r2SCAN predicts that MgAl2Zr7N11 (Cm) has a calculated bandgap of 0.0 eV. HSE06+D3 gives AlSe (R3m) a calculated bandgap of 1.7 eV. r2SCAN predicts that VO2 (C2/m) has a calculated bandgap of 0.1 eV. In the lab, VO2 (monoclinic M1, P21/c) shows a band gap of 0.6 eV. HSE06 predicts that Li2BeGeS4 (Pc) has a calculated bandgap of 3.8 eV. HSE06 gives NH4PbF3 (R3c) a calculated bandgap of 5.2 eV. HSE06+D3 gives WTeSe (Pnma) a calculated bandgap of 0.0 eV. r2SCAN gives Ba2TiSiN4 (Pca21) a calculated bandgap of 2.5 eV. vdW-DF3-opt2 gives ZrMo2O8 (zirconium molybdate) (C2/m) a calculated bandgap of 2.9 eV. HSE06 predicts that sodium tantalum niobium oxide (Na3TaNb2O6) (P-6m2) has a calculated bandgap of 2.0 eV. r2SCAN predicts that hafnium niobium nitride (HfNb4N) (I4/mmm) has a calculated bandgap of 0.0 eV. HSE06 gives zinc beryllium sulfide (ZnBeS2) (I-42d) a calculated bandgap of 4.2 eV. HSE06 gives ScIn3Ga6O12N2 (P3m1) a calculated bandgap of 2.5 eV.